First-principles data

## CuAlTe2 (Pm), at 0.5 GPa
r²SCAN+D3(BJ) results
average volume per atom: 25.6 Å³ per atom

## ScSbO4 (Cmmm), -0.8% uniaxial strain along [010]
PET-OMat-S+D3(BJ) (machine-learned potential) results
average volume per atom: 12.0 Å³ per atom

## rock-salt PbSe (Fm-3m), -1.2% uniaxial strain along [111]
N12 results
average volume per atom: 28.9 Å³ per atom
experimental value: unstrained PbSe (Fm-3m): volume 28.67 Å³/atom (298 K, diffraction)

## ordered Hf0.5Zr1.5Ni (P4mm)
r²SCAN results
average volume per atom: 18.3 Å³ per atom

## ordered Cs0.5K1.5AgSb (Pm)
PET-OMat-S+D3(BJ) (machine-learned potential) results
average volume per atom: 35.2 Å³ per atom

## BiCu2Sn4 (R-3m)
SevenNet-0 (machine-learned potential) results
average volume per atom: 25.0 Å³ per atom

## RuIr3 (Pmmm)
optB86b-vdW results
average volume per atom: 14.2 Å³ per atom

## Fe4Pd5 (I4/mmm)
r²SCAN results
average volume per atom: 13.9 Å³ per atom

## La2Ir2Ni (C2/m)
GGA-PBEsol results
average volume per atom: 20.4 Å³ per atom

## Ge7C (Amm2), +0.8% biaxial strain in the (001) plane
DFT-LDA results
average volume per atom: 19.2 Å³ per atom

## InB3As2Sb2 (C2)
GGA-PBEsol results
average volume per atom: 18.8 Å³ per atom

## BaAl2Si2 (I4/mmm)
TM results
average volume per atom: 21.2 Å³ per atom
experimental value: BaAl2Si2 (Pnma): volume 23.17 Å³/atom (90 K, diffraction)

## Ba2Sn (I4/mmm)
GGA-PBEsol results
average volume per atom: 42.9 Å³ per atom

## LaNi2Sn (R-3m)
optB88-vdW results
average volume per atom: 20.2 Å³ per atom

## InAl3P2Sb2 (Cm), +2% biaxial strain in the (001) plane
r²SCAN results
average volume per atom: 26.5 Å³ per atom

## TiRh5 (Cmmm)
DFT-LDA results
average volume per atom: 13.4 Å³ per atom

## MgCdZn2O4 (I-42m)
vdW-DF3-opt2 results
average volume per atom: 13.0 Å³ per atom

## KTaAs2 (I-42d), -0.8% biaxial strain in the (001) plane
PET-OMat-S (machine-learned potential) results
average volume per atom: 34.7 Å³ per atom

## CdZn2Te3 (P3m1)
GGA-PBEsol results
average volume per atom: 29.9 Å³ per atom

## Hg6S5Se (P3m1)
r²SCAN results
average volume per atom: 26.6 Å³ per atom

## PdAuZn (Cm), -2.25% biaxial strain in the (001) plane
GGA-PBEsol results
average volume per atom: 14.7 Å³ per atom

## RhPt (P4/nmm)
HSE12 results
average volume per atom: 14.3 Å³ per atom

## ordered Sr0.5Ca0.5O2 (C2), +1.5% biaxial strain in the (001) plane
r²SCAN results
average volume per atom: 14.2 Å³ per atom

## MgHfPd2 (Fm-3m)
HSE results
average volume per atom: 17.1 Å³ per atom